[DFT-HSE06] Zr4V2C3 [No. 157]: wavenumber of the lowest-lying optical phonon at the Brillouin zone centre (negative if imaginary) = 98.52 cm-1
[DFT-r2SCAN] ZnCrP2O7 [No. 1]: wavenumber of the lowest-lying optical phonon at the Brillouin zone centre (negative if imaginary) = 52.85 cm-1
[AM05] KRbGeAs2 [Ima2]: calculated energy gap = 0.89 eV
[DFT-r2SCAN] HfTiSi2S8 [No. 119]: average volume per atom = 20.1 A^3/atom
[MS2] γ-MoC [No. 187], under biaxial strain of +3% in the (10-10) plane: average volume per atom = 10.7 A^3/atom
[DFT-HSE06] WZrC2 [P-6]: formation energy = 0.01 eV atom⁻¹
[DFT (LDA)] NaHfS2 [No. 166]: D(E) averaged from about 0.2 eV below to about 0.2 eV above EF = 0.348 states/eV per atom, ⟨vF⟩ = 5.869 10⁵ m/s
[WC] BaCaLaNbO6 [No. 8]: average volume per atom = 15.0 A^3/atom
[WC] ZrPt2Se6 [No. 164], under an applied pressure of 8 GPa: D(E) averaged from about 0.2 eV below to about 0.2 eV above EF = 0.178 states/eV per atom
[DFT-PBEsol] W3Mn [No. 65]: average volume per atom = 14.6 A^3/atom
[DFT (LDA)] PbHfO3 [No. 160]: formation energy = -2.83 eV atom⁻¹
[DFT-HSE06] MgLu2GeO6 [No. 146], under biaxial strain of -2.4% in the (0001) plane: calculated energy gap = 6.26 eV
[GFN1-xTB (tight binding)] Sn2GeSi5 [No. 156], under biaxial strain of +0.8% in the (0001) plane: strain energy per atom = 1.114 meV per atom, direction-averaged in-plane stress σip (positive for tension) = 0.961 GPa
[MACE-MPA-0 (machine-learned potential)] β-MoB [Cmcm]: average volume per atom = 10.4 A^3/atom; vs expt.: MoB (I41/amd): volume = 10.23 Å³/atom (diffraction)
[r2SCAN+D3(BJ)] TaPt [No. 129]: average volume per atom = 16.5 A^3/atom
[TM] NaAgTe [No. 67]: calculated energy gap = 1.72 eV